Calculated properties

MACE-MPA-0 (machine-learned potential) gives 2H-AgInO2 a V/N of 15.6 Å3/atom. In experiments on AgInO2 (R-3m), the volume is 14.63 Å³/atom (diffraction).
GFN1-xTB (tight binding) predicts that the neutral point defect Ge_Si (next to 4 Ge) in Ge3 Si2 (R-3m, no. 166) (30-atom cell) has a computed maximum gap around the Fermi energy of 0.300 eV and a computed E_LUMO − E_HOMO of 0.300 eV. When Si0.4Ge0.6 (alloy, amorphous) is measured, the optical gap is 1.53 eV (film, hydrogenated (about 10 at.% H), E04 gap (absorption 10^4 cm-1), photothermal deflection spectroscopy).
HSE06@PBE predicts that a (11-20)-oriented Ag2 Br1 I1 surface (R3m, no. 160) (6.7 Å film) has a computed minimum direct band gap of 2.988 eV.
DFT (PBEsol) predicts that the neutral point defect V_Ge (site 1 of 2) in Ge1 Pt2 (P31m, no. 157) (27-atom cell) has an electronic density of states near the Fermi level (within about 0.4 eV) of 0.409 states/eV per atom.
DFT (PBEsol) gives the point defect Zn_Ni (site 3 of 3) in Cu1 Ni1 S2 (P3m1, no. 156) (1 in 9) an electronic density of states near the Fermi level (within about 0.4 eV) of 0.486 states/eV per atom.
RPBE predicts that the point defect F_O in cuprite Cu2O (1 in 8) has a computed E_LUMO − E_HOMO of 0.000 eV.
PET-OMAD-S (machine-learned potential) gives a (11-20)-oriented hexagonal-diamond Ge surface (P6_3/mmc, no. 194) (12.2 Å film, hydrogen-capped) a γ (relative to bulk and molecular H2) of 0.329 J m⁻².
DFT (PBE) gives a (010)-oriented Hf1 O4 Zr1 surface (P2_1/m, no. 11) (5.4 Å film) a VBM depth below vacuum of 5.52 eV.